DFT results

ZnH2C4O4 in C2/c by HSE06 => calculated least direct gap 4.72 eV
CaYBiSe4 in P2/m by HSEsol => calculated least direct gap 1.89 eV, density 5.54 g/cm³, energy above competing phases 23 meV/atom
K2ZnS2 in Ibam by HSE06 => calculated least direct gap 3.82 eV [observed: optical gap = 3.9 eV (powder, diffuse reflectance)]
8H-ZnS in P63mc by HSE06 => calculated least direct gap 3.45 eV [observed: band gap = 3.83 eV (8H)]